Computed values

Zr3CN in R3c, +2% biaxial strain in (10-10), no Poisson relaxation by DFT (PBE) => mean nearest-neighbor separation 2.313 angstrom, shortest C nearest-neighbour distance 2.329 angstrom, longest C bond length in the first coordination shell 2.377 angstrom
Th3B2C3 in P2/m, +2% [001] uniaxial strain by PET-MAD-S 1.6 (machine-learned potential) => cell volume per atom 15.8 A^3/atom
SnCdO2 in P4/nmm, under 1 GPa by r2SCAN+D3(BJ) => ΔV/V_0 -2.358 %
Al3Pd5 in Pbam, +3% biaxial strain in (010), no Poisson relaxation by PET-OMat-S (machine-learned potential) => strain energy 25.20 meV/atom, mean in-plane normal stress in the tension-positive convention 8.443 GPa
AuSbS2 in R3m by vdW-DF => CBM effective mass 0.09 m₀
SnHfS4 in P3m1, shear strain of +1.5% between the [1-100] and [11-20] directions by GLLB-SC (remark: doubtful) => harmonic mean of the directional hole effective masses 0.478 m₀
R8 Si in R-3 by DFT-LDA => cell volume per atom 17.5 A^3/atom; vs measured: Si (Fd-3m): volume 20.02 Å³/atom (298 K, diffraction)
FeTeSe in Pmn21 by DFT (PBEsol) => lowest zone-centre optic mode frequency (negative when imaginary) 123.0 1/cm
PdTiSi2 in Pmn21 by DFT (PBEsol) => average DOS within approximately ±0.2 eV of the Fermi level 0.420 states/eV per atom
IrCo3 in Pmm2, (001) biaxial strain, ε = +3% by DFT (PBE) => average DOS within approximately ±0.2 eV of the Fermi level 1.136 states/eV per atom, spin polarisation of the electronic states near the Fermi level -35.36 %, max. atomic spin moment m_s 1.844 μ_B, mean in-plane normal stress in the tension-positive convention 11.00 GPa
ordered Hf0.5Zr0.5O2 in P-4m2, +3% [110] uniaxial strain by DFT (PBEsol) (remark: doubtful) => harmonic mean of the directional hole effective masses 1.440 m₀
ordered PbS0.5Se0.5 in P-4m2 by DFT (PBEsol) (remark: doubtful) => average high-frequency dielectric constant 8.093, n_∞ (orientational average) 2.845
ZnSnO3 in R3m, -1.2% biaxial strain in the (0001) plane by rev-vdW-DF2 (remark: without LO-TO splitting) => highest Γ-point phonon frequency 550 1/cm
AuPAsI in Pmm2 by DFT (PBEsol) => calculated density 7.759 g/cc, mean nearest-neighbor separation 2.556 angstrom, a-axis lattice constant 3.859 angstrom, lattice parameter b 3.901 angstrom, average Au-site bond length (8 nearest neighbors) 3.100 angstrom
MoSe2, 2D form, +2.25% in-plane biaxial strain by r2SCAN meta-GGA => valence band maximum below the vacuum level 5.61 eV
ordered Ga0.5Al0.5N in P3m1, +1% [0001] uniaxial strain by GW (G0W0@PBE) => calculated band gap E_g 4.19 eV
Fe in I4/mmm, under uniaxial strain of +1.6% in the [100] direction, other dimensions fixed by r2SCAN meta-GGA => average DOS within approximately ±0.4 eV of the Fermi level 1.137 states/eV per atom, max. atomic spin moment m_s 2.550 μ_B, strain energy 3.566 meV/atom, longitudinal stress in uniaxial tension (+) or compression (−) 6.688 GPa; vs measured: unstrained Fe (γ (fcc)): ordered moment 0.7 μB (for Fe, precipitates in fcc copper, 1.5-4.6 K, neutron diffraction)
CoFe4 in Fmmm, -1% [010] uniaxial strain by MEAM (force field) => cell volume per atom 11.6 A^3/atom
YGaO3 in C2/m by r2SCAN meta-GGA => CBM effective mass 0.41 m₀
MoNbN2 in P-6m2, (0001) biaxial strain, ε = -1% by SevenNet-0 (machine-learned potential) => strain energy 3.318 meV/atom, mean in-plane normal stress in the tension-positive convention -5.132 GPa
half-Heusler BiCuMg by PET-OMat-S (machine-learned potential) => formation energy -0.10 eV/atom
NiCo3Fe4 in P4/mmm, shear strain of +1.12% between the [100] and [001] directions by DFT-LDA => average DOS within approximately ±0.2 eV of the Fermi level 1.064 states/eV per atom, spin polarisation of the electronic states near the Fermi level -72.60 %, max. atomic spin moment m_s 2.659 μ_B
CuMgTe2 in P3m1 by DFT (PBEsol) => formation energy -0.32 eV/atom
ordered Mg0.875Hg0.125Se0.75Te0.25 in Amm2 by PBE0@PBE => calculated band gap E_g 3.00 eV
InGaAlP3 in Cm by DFT (PBEsol) => calculated direct band gap 1.373 eV
Hf2AlLiO6 in Pmm2 by DFT (PBEsol) => calculated density 6.457 g/cc, mean nearest-neighbor separation 1.960 angstrom, a-axis lattice constant 3.431 angstrom, lattice parameter b 9.153 angstrom, cell parameter along the c axis 3.987 angstrom, average Al-site bond length (8 nearest neighbors) 2.519 angstrom
SnMn2W in Fm-3m, (001) biaxial strain, ε = +1.2% by DFT (PBE) => mean magnitude of the group velocity on the Fermi surface 2.728 10⁵ m/s, strain energy 4.816 meV/atom, mean in-plane normal stress in the tension-positive convention 4.627 GPa
MoP in P-6m2, (10-10) biaxial strain, ε = -2% by SevenNet-l3i5 (machine-learned potential) => strain energy 11.71 meV/atom, mean in-plane normal stress in the tension-positive convention -6.307 GPa
Al3InSc2N6 in Cm, (001) biaxial strain, ε = -4.5% by r2SCAN meta-GGA => strain energy 57.05 meV/atom, mean in-plane normal stress in the tension-positive convention -17.93 GPa
PaBr4 in I41/amd by r2SCAN meta-GGA => max. atomic spin moment m_s 0.969 μ_B
SrCaRu2O6 in I-42m, +3% biaxial strain in the (001) plane by DFT (PBEsol) => cell volume per atom 11.8 A^3/atom
Al3P2As in I-4m2 by DFT (PBEsol) (remark: doubtful: it includes the strain energy of another functional's geometry) => formation energy -0.52 eV/atom